Calculated properties

DFT (PBEsol) run on (001) monoclinic InTeS surface [P2₁/c], film 13.2 angstroms in thickness finished: surface energy γ = 0.36 J m-2
TASK run on (100) monoclinic Tl₅BiSe₄ surface [C2/m], film 8.4 angstroms in thickness finished: ionization potential (IP) = 4.24 eV
DFT (PBEsol) run on Sr3Au6Zn3AlGa2 [F222] finished: N(E) within ~0.4 eV of EF = 0.456 states/eV per atom, formation energy referenced to the I4̄m2 phases of SrAu₂ZnGa and SrAu₂ZnAl = -0.916 meV per atom
DFT (LDA) run on tetragonal RhCoP [P4/nmm] finished: N(E) within ~0.2 eV of EF = 0.795 states/eV per atom
mBJ run on orthorhombic Mg₂AgInS₄ [Fmm2] finished: onset of the high-absorption region (α ≥ 10/μm) = 3.715 eV, 589 nm reflectivity = 13.42 %, n at 589 nm = 2.156, k at 589 nm = 0.000, n at 193 nm = 2.413, k at 193 nm = 0.792
MS-B86bl run on (112̄0) rhombohedral Sr₂CuSi surface [R3m], film 10.4 angstroms in thickness finished: N(E) within ~0.2 eV of EF = 0.645 states/eV per atom
DFT (r2SCAN) run on AgInS2 [Pna21], (100) surface, 10.5 Å film finished: theoretical direct band gap = 1.217 eV [experiment: bulk AgInS2 (Pna21): band gap 2.01 eV (10 K, photoluminescence)]
HSE12s run on cubic MgZrRhIn [F4̄3m], neutral Mg_Zr center, 32 atoms per supercell (remark: doubtful) finished: theoretical max. energy gap near EF = 0.344 eV, total magnetic moment per cell = 2 Bohr magnetons
GAM run on monoclinic Pb₂Cd₂S₃Te [Cm] (remark: doubtful: it includes the strain energy of another functional's geometry) finished: ΔEf = -0.29 eV per atom
DFT (r2SCAN) run on rhombohedral BiRhF₆ [R3̄], Si_Bi center, 1 out of 4 finished: substitutional energy = -1.74 eV
vdW-DF run on sphalerite (zinc monosulfide), Ir_Zn center, 1 out of 16 finished: total magnetic moment per cell = 3 Bohr magnetons, largest local spin magnetic moment μ_spin = 1.775 Bohr magnetons
r2SCAN+SOC run on rhombohedral Fr₃Ag₃Sb₂ [R3̄m] finished: reciprocal of the direction-averaged inverse hole effective mass = 0.760 m₀
GAM run on monoclinic InGaSe₃ [P2₁/m], sheet, thickness 1 layer (remark: doubtful: it includes the strain energy of another functional's geometry) finished: ΔEf = -0.37 eV per atom
r2SCAN+SOC run on (110) cubic Pd₂AgSb surface [Fm3̄m], film 4.6 angstroms in thickness finished: N(E) within ~0.2 eV of EF = 0.457 states/eV per atom
HISS run on BaSr2CrF8 [P-1] finished: largest local spin magnetic moment μ_spin = 3.308 Bohr magnetons
hybrid DFT (HSE06) run on BaAg12 [C2/m], neutral Ag vacancy (site 1 of 3), 26-atom cell, Ba-rich (remark: doubtful: it includes the strain energy of another functional's geometry) finished: E_form = 0.70 eV
DFT (LDA) run on hexagonal YHBrI [P6₃mc], sheet, thickness 1 layer (remark: doubtful) finished: ionization potential (IP) = 6.27 eV
DFT (PBEsol) run on trigonal Nb₂MoAlC₂ [P3m1], neutral Mo_Al center (next to 6 Al, 3 Mo and 3 Nb), 48-atom supercell, referenced to the pure elements (remark: doubtful) finished: E_form = 1.57 eV
r2SCAN+D3(BJ) run on (100) orthorhombic Zn₃SSeTe surface [Imm2], film 10.1 angstroms in thickness finished: electron affinity χ = 3.49 eV
BLYP run on (001) monoclinic LaRuSn surface [C2/m], film 14.9 angstroms in thickness (remark: doubtful: it includes the strain energy of another functional's geometry) finished: surface energy γ = 0.57 J m-2
DFT (r2SCAN) run on Al3As2Sb [Pmn21] finished: theoretical max. energy gap near EF = 0.997 eV, theoretical electronic gap between occupied and empty levels = 0.997 eV
DFT (PBEsol) run on monoclinic RbTlIn₂ICl₃ [Pm] finished: average distance from I to its 6 nearest neighbors = 3.425 Å, average distance from Cl to its 6 nearest neighbors = 3.250 Å
r2SCAN0 run on monoclinic Al₂SnWO₈ [Cm], neutral V_Al center (site 2 of 2), 36 atoms per supercell finished: theoretical max. energy gap near EF = 2.297 eV, theoretical electronic gap between occupied and empty levels = 1.488 eV, total magnetic moment per cell = 3 Bohr magnetons, largest local spin magnetic moment μ_spin = 0.733 Bohr magnetons
DFT (PBEsol) run on cubic YPo [Fm3̄m] finished: average volume per atom = 30.6 Å³ per atom [experiment: volume 30.53 Å³/atom (diffraction)]
DFT (PBEsol) run on orthorhombic Cs₃RbC₄O₄ [Amm2] finished: electron effective mass = 0.56 m₀
vdW-DF3-opt2 run on Hf2Ge [I4/mcm], Sb substituting for Hf, 1 in 16 finished: N(E) within ~0.4 eV of EF = 0.449 states/eV per atom
DFT (r2SCAN) run on (111) bcc elemental sodium surface, film 9.6 angstroms in thickness (remark: doubtful: the k-mesh, or the interpolation on it, may be too coarse) finished: electron work function = 2.48 eV [experiment: Na (bcc, Im-3m): work function 2.75 eV]
DFT (LDA) run on monoclinic Sn₂PtS₆ [C2/m], sheet, thickness 1 layer finished: reciprocal of the direction-averaged inverse hole effective mass = 0.496 m₀
PET-MAD-S 1.6 (machine-learned potential) run on Nb5As4 [I4/m], W substituting for Nb (12-fold site), 1 in 15 finished: substitutional energy = 0.85 eV
vdW-DF2 run on WZ indium monophosphide, Li_In center, 1 out of 18 (remark: doubtful: it includes the strain energy of another functional's geometry) finished: substitutional energy = 0.63 eV
DFT (r2SCAN) run on ZrTiGeSi3 [C2221], neutral Si vacancy (14-fold site), 36-atom cell finished: average outward displacement of the defect's nearest neighbors = -0.015 Å, displacement d_max of the most displaced host atom = 0.102 Å
hybrid DFT (HSE06) run on (010) monoclinic LaNiO₃ surface [C2/c], film 8.2 angstroms in thickness (remark: doubtful) finished: ionization potential (IP) = 6.61 eV